DFT results

- HfRuSi [P-6m2]: r2SCAN+SOC cell volume per atom 15.9 Å³/atom
- SrCaF4 [P4/nmm], 4 + 4 superlattice: PBEsol cell volume per atom 14.6 Å³/atom
- IrRhSi2 [P2_1/m], 1 + 1 superlattice: PBEsol cell volume per atom 13.7 Å³/atom
- Ag2AlGaO4 [P-3m1], 3 + 3 superlattice: HSE06 cell volume per atom 11.5 Å³/atom
- CdHgRu4P2 [Amm2], 1 + 1 superlattice: PET-OMat-S (machine-learned potential) cell volume per atom 15.7 Å³/atom
- Zr3Au2In [P4/mmm]: PBEsol cell volume per atom 19.7 Å³/atom
- AgLaPdPtAl2 [P2/m], 1 + 1 superlattice: SevenNet-l3i5 (machine-learned potential) cell volume per atom 19.7 Å³/atom
- L12 Ni3Ge: PBEsol cell volume per atom 11.0 Å³/atom
- InBr [Fm-3m]: HSE06 cell volume per atom 37.5 Å³/atom; vs experimental value: InBr (Cmcm): volume 32.67 Å³/atom (diffraction)
- ScInAl2Sb4 [P3m1], 2 + 2 superlattice: SevenNet-0 (machine-learned potential) cell volume per atom 29.5 Å³/atom
- Ba2PtCu [R3m]: PBEsol cell volume per atom 34.9 Å³/atom
- Cu3Ni3Li2 [R-3m], 2 + 2 superlattice: r2SCAN cell volume per atom 11.0 Å³/atom
- ordered Pd2Te0.5S0.5 [P-6m2], 1 + 1 superlattice: PET-MAD-S 1.6 (machine-learned potential) cell volume per atom 17.8 Å³/atom
- ordered Mg0.5Cd0.5Te [P4/mmm], 1 + 1 superlattice: LDA cell volume per atom 25.8 Å³/atom
- MgGeSbAs [P-4], 2 + 2 superlattice: r2SCAN cell volume per atom 27.8 Å³/atom
- Sc2TaNbN4 [P3m1], 3 + 3 superlattice: PBEsol cell volume per atom 10.7 Å³/atom
- Pb3SnSeSTe2 [Cm], 1 + 1 superlattice: MACE-MPA-0 (machine-learned potential) cell volume per atom 31.6 Å³/atom
- FeCoC [P2_12_12], 2 + 2 superlattice: HSE06 (remark: doubtful: the cell isn't fully relaxed) cell volume per atom 9.7 Å³/atom
- Pt2B [P4/mmm]: HSE06 cell volume per atom 12.8 Å³/atom
- La2FeIrPd2Sb4 [P4mm], 1 + 1 superlattice: r2SCAN cell volume per atom 21.8 Å³/atom
- ZrSeS [R3m], 4 + 4 superlattice: rev-vdW-DF2 cell volume per atom 24.1 Å³/atom
- Sc2AlGaN4 [Pm], 3 + 3 superlattice: r2SCAN cell volume per atom 12.5 Å³/atom
- MgAlY6C2 [P4/mmm], 1 + 1 superlattice: PBEsol cell volume per atom 23.3 Å³/atom
- Pd5Pt5Ru2 [Pmma], 2 + 2 superlattice: GAM cell volume per atom 15.5 Å³/atom
- K2AlInSb2 [P2_1/m], 4 + 4 superlattice: r2SCAN cell volume per atom 34.8 Å³/atom
- ZnCdTi2O6 [R3], 2 + 2 superlattice: MACE-MPA-0+D3(BJ) (machine-learned potential) cell volume per atom 11.0 Å³/atom
- Ti2Ir2SiGe [Pmn2_1]: HSE06 cell volume per atom 14.7 Å³/atom
- Co2Pt [Pnma]: EAM (force field) cell volume per atom 12.2 Å³/atom
- LaKF4 [P4/mmm]: SevenNet-l3i5 (machine-learned potential) cell volume per atom 17.6 Å³/atom
- YLuTa2S8 [P2/m], 1 + 1 superlattice: rVV10 cell volume per atom 23.0 Å³/atom
- CoSi [Pnma]: PBEsol cell volume per atom 11.3 Å³/atom
- Ba2SrMgSe2S2 [Pm], 3 + 3 superlattice: HSE06 cell volume per atom 29.1 Å³/atom